Calculated properties

the Zr-Cu-Be compound ZrCu₂Be₃ (P6/mmm, No. 191) was studied in phonons alone in r2SCAN, at 300 K, where its electron λ_mfp (300 K, r2SCAN) equals 9.3 nm.
When CuAlO2 (R-3m) is measured, the density is 5.104 g/cm³ (rhombohedral, X-ray). delafossite copper aluminum oxide (R3̄m, No. 166) was studied in DFT (r2SCAN), where its ρ_calc equals 5.14 g/cm3, its formation energy with respect to competing phases equals -30 meV atom⁻¹ and its cohesive energy of the solid equals 5.58 eV/atom.
As measured, LiNb3O8 (P21/c) has a band gap of 3.89 eV (powder, optical absorption edge). Within hybrid DFT (HSE06), lithium triniobate (P6̄2m, No. 189) is found to have a calculated direct band gap of 3.71 eV, a ρ_calc of 5.24 g/cm3 and a formation energy with respect to competing phases of 76 meV atom⁻¹.
SrPb3GeSe5 (R3m) (start: r²SCAN) was studied in GW (G₀W₀@r2SCAN), where its calculated band gap equals 1.13 eV.
Within DFT (r2SCAN), PbVO₄ (lead vanadium oxide) (P3̄, No. 147) is found to have a mean atomic volume of 16.1 A^3/atom.
NiAs-type platinum monobismuthide (P6₃/mmc, No. 194) was studied in r2SCAN+rVV10, where its net magnetic moment μ equals 0.00 Bohr magnetons per atom.
Within r2SCAN+rVV10, Cs₂HfTe₃ (cesium hafnium telluride) (C2/m, No. 12) is found to have a net magnetic moment μ of 0.00 Bohr magnetons per atom.
Within DFT (r2SCAN), the Li-Sn compound LiSn₃ (I4/mmm, No. 139) is found to have a resistivity ρ at 300 K of 33.5 micro-ohm cm.